DFT results

Calculations on COTi2 (space group Fd-3m) with DFT (r2SCAN) yield a magnetic moment of 0.00 μB per atom.

Calculations on face-centered cubic nickel with DFT-PBEsol yield a phonon-limited resistivity at 300 K along the best direction of 1.68 μΩ cm, a mean spin polarisation of a current that phonons alone scatter of 74 %, a size of the mean spin polarisation of a current that phonons alone scatter of 74 % and a largest spin polarisation along any direction of a current that phonons alone scatter of 74 %.

Calculations on Ca3Na2Sb4 (space group P21/c) with DFT-PBEsol yield a calculated least direct gap of 0.69 eV.

Calculations on RbFeO2 (space group Ama2) with DFT (r2SCAN) yield a formation energy of -1.77 eV per atom.

Calculations on Heusler MgNi2In (space group Fm-3m) with DFT (r2SCAN) yield a shear modulus of 43.6 GPa and a Young's modulus of 117 GPa.

With HSE06 under pressure (with r²SCAN's cells and pressures), we obtain for Ca4LaSbTe4 (space group Cmcm) a least direct HSE06 gap's slope with the logarithm of the volume of 2.83 eV.

Calculations on F2NaNi (space group P4/mmm) with hybrid DFT (HSE06) yield a calculated least direct gap of 2.13 eV.

With DFT-PBE, we obtain for AlCo4SnZr2 (space group P4/mmm) a magnetic moment of 0.38 μB per atom.

Calculations on Cr2O4Sr (space group Fd-3m) with r²SCAN+U yield a magnetic moment of 0.86 μB per atom.

With LAK, we obtain for ST12 silicon a volume of 18.7 Å³ per atom. Experimentally, Si (Fd-3m) has a volume of 20.02 Å³/atom (diffraction).

With DFT (r2SCAN), we obtain for Ti2Fe2H (space group Pmma) a magnetic moment of 0.31 μB per atom.

Calculations on Mg2NaPS (space group P3m1) with derived from G0W0 with the Wannier-Mott model (from r²SCAN) yield a calculated mismatch between the optical gap and 3.1 eV of 0.38 eV.